First-principles data

Crystal, Space group, Case, Theory, Remark, Result, experiment
2H-carborundum, -, "neutral Si vacancy, 48-atom cell", DFT-PBEsol, -, total spin moment m_s of the cell 2 μB; largest single-site spin moment (m_max) 0.323 μB, -
ZrBaO2 (11-20) surface, No. 160, 3.7 Å film, DFT-PBE, -, surface energy 0.19 J m⁻², -
MoZrN2, No. 187, -, LAK, -, DOS near E_F (about ±0.4 eV) 0.392 states/eV per atom, -
VHfO4 (0 0 1) surface, No. 4, 5.0 Å film, DFT-r2SCAN, -, electron work function 3.19 eV, -
rock-salt hafnium monocarbide (1 1 0) surface, -, 4.9 Å film, WC, -, DOS near E_F (about ±0.2 eV) 0.503 states/eV per atom, -
Zr2CAl MAX phase, P63/mmc, "(10-10) surface, 8.5 Å film", DFT-PBE, -, DOS near E_F (about ±0.2 eV) 0.604 states/eV per atom, -
SnSb2Te4, R-3m, -, rVV10, -, a-axis lattice constant 4.440 angstrom; c lattice constant 41.89 angstrom; density ρ 6.079 g/cc; avg. NN distance r_NN 3.125 angstrom; average interlayer distance d 13.96 angstrom, "a = 4.296, c = 41.542 Å (powder X-ray diffraction at room temperature), density = 6.493 g/cm³ (trigonal, calculated from lattice parameters)"
ZrSSe, P3m1, "sheet, 1 layer", HSE06@PBE, doubtful, ionization potential 6.19 eV, -
Ga2In6P6AsSb, No. 8, -, AM05, -, volume 25.9 Å^3/atom, -
ZrHf2Mg, No. 25, "neutral Hf vacancy (site 3 of 4), 24-atom cell", DFT-PBEsol, -, average displacement of first-nearest-neighbor atoms away from the defect site -0.018 angstrom; maximum host-atom displacement Δr_max 0.090 angstrom, -
NiCo2Ir, -, "thin (100)-oriented layer, about 10 Å thick ({100} on the underlying tetragonal axes)", DFT-r2SCAN, -, DOS near E_F (about ±0.2 eV) 0.971 states/eV per atom; spin polarization near E_F -46.81 %; largest single-site spin moment (m_max) 2.089 μB, -
AlGa5N4P2, No. 156, "neutral Ga vacancy (site 2 of 5), 36-atom cell", DFT-PBE, doubtful, DOS near E_F (about ±0.4 eV) 0.184 states/eV per atom, -
AlGaO3, No. 146, -, DFT-r2SCAN, -, volume 9.5 Å^3/atom, -
CaAg, Cmcm, "(001) surface, 9.1 Å film", DFT-r2SCAN, -, electron work function 3.12 eV, -
La4Zr3O12, R-3, -, DFT-r2SCAN, -, a-axis lattice constant 5.837 angstrom; c lattice constant 26.68 angstrom; density ρ 6.463 g/cc; avg. NN distance r_NN 2.149 angstrom; mean separation ⟨d⟩ between zirconium and its 6 closest neighbors 2.109 angstrom, -
CuPt-ordered Ga2AsSb, -, -, optB88-vdW, doubtful, DOS near E_F (about ±0.2 eV) 0.030 states/eV per atom, -